Calculated properties

BaRh2As2 [P3_221] was studied in DFT-r2SCAN, where its theoretical E_g (direct) equals 0.19 eV.
K3Si3B11 [Cm] was studied in r2SCAN+rVV10, where its theoretical E_g (direct) equals 1.83 eV.
Within DFT-HSE06, CoAsTe [P2_13] is found to have a theoretical E_g (direct) of 1.17 eV.
Ag2Cu2O3 [I4_1/amd] was studied in DFT-PBE, where its theoretical E_g (direct) equals 0.31 eV. In the lab, Ag2Cu2O3 (I41/amd) shows an optical gap of 2.2 eV (direct, RF magnetron sputtered film).
Within DFT-HSE06, layered LiRhO2 is found to have a theoretical E_g (direct) of 3.39 eV.
KZnP [P6_3/mmc] was studied in HSEsol, where its theoretical E_g (direct) equals 1.65 eV, its density ρ equals 3.15 g/cm^3 and its energy above the convex hull of competing phases equals -89 meV atom⁻¹.
Within DFT-HSE06, NaPrMn2O6 [R32] (remark: 4f levels left out) is found to have a theoretical E_g (direct) of 2.41 eV.
Within DFT-HSE06, Ba2PdWO6 [Fm-3m] is found to have a theoretical E_g (direct) of 3.34 eV.
Within r2SCAN+rVV10, KBa4BiP2 [C2/c] (no spin) is found to have a theoretical E_g (direct) of 1.28 eV.
ordered Ba0.5Ca0.5CO3 [P-1] was studied in DFT-HSE06, where its theoretical E_g (direct) equals 6.82 eV.
CuBe2AlSe4 [I-42m] was studied in DFT-HSE06, where its theoretical E_g (direct) equals 3.11 eV, its density ρ equals 4.54 g/cm^3 and its energy above the convex hull of competing phases equals 30 meV atom⁻¹.
Within PBE0, TlLu(CO3)2 [P2_1/m] is found to have a theoretical E_g (direct) of 6.12 eV, a density ρ of 5.44 g/cm^3 and an energy above the convex hull of competing phases of 29 meV atom⁻¹.
Within r2SCAN+rVV10, Gd3N2Br3 [P2_1/m] is found to have a theoretical E_g (direct) of 1.52 eV.
PdPtI4 [C222_1] was studied in HSE06+D3, where its theoretical E_g (direct) equals 1.37 eV, its theoretical band gap including spin-orbit coupling equals 0.91 eV, its density ρ equals 7.33 g/cm^3 and its energy above the convex hull of competing phases equals 53 meV atom⁻¹.
Within DFT-HSE06, BaCa2Cl6 [C2/c] is found to have a theoretical E_g (direct) of 6.38 eV.
Within DFT-HSE06, FeVO4 [Cc] is found to have a theoretical E_g (direct) of 3.32 eV and a density ρ of 4.47 g/cm^3. Experimentally, FeVO4 (P-1) has a density of 3650 kg/m³. Experimentally, FeVO4 (phase I, P-1) has a band gap of 2.1 eV.
TlYI4 [P2_1/c] was studied in DFT-r2SCAN, where its theoretical E_g (direct) equals 3.17 eV.
CoP2 [P2_1/c] was studied in DFT-HSE06, where its theoretical E_g (direct) equals 0.77 eV. Experiment gives it a band gap of 0.34 eV (powder, temperature dependence of resistivity).
Rb2KAuSe2 [R3m] was studied in r2SCAN+rVV10, where its theoretical E_g (direct) equals 2.79 eV.
Within DFT-PBE, half-Heusler ZrRhBi is found to have a theoretical E_g (direct) of 1.02 eV.
Within HSE06+D3, IrPSe [Pbca] is found to have a theoretical E_g (direct) of 2.44 eV, a theoretical band gap including spin-orbit coupling of 2.27 eV, a density ρ of 10.46 g/cm^3 and an energy above the convex hull of competing phases of 46 meV atom⁻¹. Measurements on IrPSe (pyrite type, P213) find a density of 10.3 g/cm³ (298 K, ordered, X-ray density).
KBr·2H2O [I-42d] was studied in DFT-HSE06, where its theoretical E_g (direct) equals 5.69 eV.
NaNi2AlO6 [P-31m] was studied in r2SCAN+rVV10, where its theoretical E_g (direct) equals 2.03 eV.
KNaO [C2/m] was studied in DFT-HSE06, where its theoretical E_g (direct) equals 3.27 eV.